First-principles data

We ran DFT (r2SCAN) on Ta5Nb4Pd (P4/mmm) and found that its unit-cell parameter a is 3.298 angstrom, its lattice parameter c is 16.26 angstrom, its volumetric mass density is 12.98 g/cc, its average nearest-neighbor distance ⟨dNN⟩ is 2.829 angstrom and its shortest interatomic distance d_min is 2.808 angstrom.
We ran PBEsol+U on a (100)-oriented ScInCrF6 surface (C2) (5.8 Å thick film) and found that its IP is 5.4 eV.
When ordered Cd0.5Zn0.5Te (P3m1) is calculated with hybrid DFT (HSE06), the unit-cell parameter a is 4.478 angstrom and the lattice parameter c is 7.400 angstrom.
We ran HISS+SOC on a (110)-oriented NaSrAs surface (F-43m) (15.1 Å thick film) and found that its theoretical minimum direct band gap is 1.830 eV.
When a sheet of Y2CBr2 (R-3m) (3-layer stack) is calculated with r2SCAN+D3(BJ), the IP is 5.9 eV.
We ran DFT-PBEsol on a (11-20)-oriented CoCu6Al surface (R-3m) (6.0 Å thick film) and found that its N(E) within ~0.2 eV of EF is 0.687 states/eV per atom, its electron spin polarization in an energy window around EF is -44.07 % and its largest on-site spin moment is 1.631 μB.
When the point defect Si(Sn) (site 1 of 3) in MgMn6Sn6 (P6/mmm) (16.7% Si doping) is calculated with hybrid DFT (HSE06) (remark: doubtful), the M_tot per cell is 19.41 μB.
We ran rev-vdW-DF2 on Pt substituting for Nb in C15 NbCr2 (Fd-3m) (1 in 8) and found that its N(E) within ~0.4 eV of EF is 1.108 states/eV per atom.
When ZnB2C8N8 (P-3m1) is calculated with rev-vdW-DF2, the mean atomic volume is 15 Å^3/atom.
When a (010)-oriented AgCo2NiF8 surface (Cmmm) (10.2 Å thick film) is calculated with r2SCAN+rVV10 (remark: not the ground state), the theoretical electronic band gap is 0.0 eV.
We ran hybrid DFT (HSE06) on Hf substituting for Zr in ZrIrPt2 (P4/mmm) (1 in 8) and found that its N(E) within ~0.4 eV of EF is 0.438 states/eV per atom.
When Au5AgZn4 (P4/mmm) is calculated with DFT-PBEsol (remark: without LO-TO splitting), the highest-frequency Γ mode without LO–TO splitting is 170 cm-1.
We ran DFT (r2SCAN) on HfNiGe (Pnma) and found that its unit-cell parameter a is 6.481 angstrom, its cell length b is 3.844 angstrom, its lattice parameter c is 7.260 angstrom, its volumetric mass density is 11.38 g/cc, its average nearest-neighbor distance ⟨dNN⟩ is 2.502 angstrom and its average distance between Hf and its 16 nearest neighbours is 3.020 angstrom. In the lab, it shows a = 6.5, b = 3.81, c = 7.29 Å (quoted from experiment, on the paper's own axes).
We ran DFT-PBEsol on a (001) film of FeCoNi (ca. 11 Å thick, in the ordered crystal's own setting, outermost Fe sites occupied by Cu) and found that its average nearest-neighbor distance ⟨dNN⟩ is 2.386 angstrom, its geometric thickness (center to center of the outermost atoms) is 9.903 angstrom and its shortest interatomic distance between a substituted site and the remainder of the film is 2.423 angstrom.
We ran hybrid DFT (HSE06) on a (001)-oriented PtSbAs surface (P2_13) (6.2 Å thick film) and found that its IP is 5.1 eV.
We ran HISS on a sheet of UO2F2 (R-3m) (2-layer stack) and found that its me* is 4.88 m0.
We ran DFT (r2SCAN) on a (110)-oriented MgNbCo2 surface (Fm-3m) (10.6 Å thick film) and found that its average nearest-neighbor distance ⟨dNN⟩ is 2.536 angstrom, its geometric slab thickness excluding atomic radii is 9.019 angstrom and its shortest interatomic distance d_min is 2.458 angstrom.
When the point defect Pb(Cu) in Ba2Cu2SSe2 (C2/m) (on 1 of 8 sublattice sites) is calculated with DFT (LDA) (remark: doubtful), the M_tot per cell is 0.320 μB and the largest on-site spin moment is 0.084 μB.
We ran r2SCAN+D3(BJ) on V3TeSe (Cmcm) and found that its volumetric mass density is 6.683 g/cc, its average nearest-neighbor distance ⟨dNN⟩ is 2.574 angstrom, its unit-cell parameter a is 4.519 angstrom, its cell length b is 17.41 angstrom, its lattice parameter c is 4.541 angstrom and its average distance between Te and its 5 nearest neighbours is 2.761 angstrom.
When TiAlCu6 (Pmm2) is calculated with SOGGA, the N(E) within ~0.4 eV of EF is 0.464 states/eV per atom.
When the point defect V(Zn)^{0} (site 3 of 3) in Mg3CdZn3O7 (R3m) (simulation box of 42 atoms) is calculated with DSH, the theoretical maximum gap around the Fermi energy is 0.786 eV, the M_tot per cell is 2 μB and the largest on-site spin moment is 0.691 μB.
When ordered ZnS0.25Te0.75 (P-43m) is calculated with PET-OMat-S (machine-learned potential), the mean atomic volume is 27 Å^3/atom.
We ran AM05 on the point defect In(Sn) (site 2 of 2) in MgSn3 (I4/mmm) (on 1 of 24 sublattice sites) and found that its N(E) within ~0.4 eV of EF is 0.486 states/eV per atom.
When a (110)-oriented Cs2NaScH6 surface (Fm-3m) (9.4 Å thick film) is calculated with WC, the IP is 4.8 eV.